hybrid DFT (HSE06) run on tetragonal CoCu₂O₂S₂Sr₂ (space group I4/mmm) finished: total magnetic moment per atom = 0.30 Bohr magnetons per atom
hybrid DFT (HSE06) run on orthorhombic Cu₂GeS₃ (space group Imm2), (001) plane strained biaxially by +0.5% (remark: doubtful) finished: theoretical Eg = 0.67 eV [measured: unstrained Cu2GeS3 (Cc): band gap = 1.65 eV (powder, 295 K, quantum-efficiency edge)]
hybrid DFT (HSE06) run on VMn3Se6 (space group R-3) finished: theoretical Eg = 0.00 eV
hybrid DFT (HSE06) run on orthorhombic Cl₃FMnTl₂ (space group Immm) (remark: not the ground state) finished: max. atomic spin moment ms = 4.380 μ_B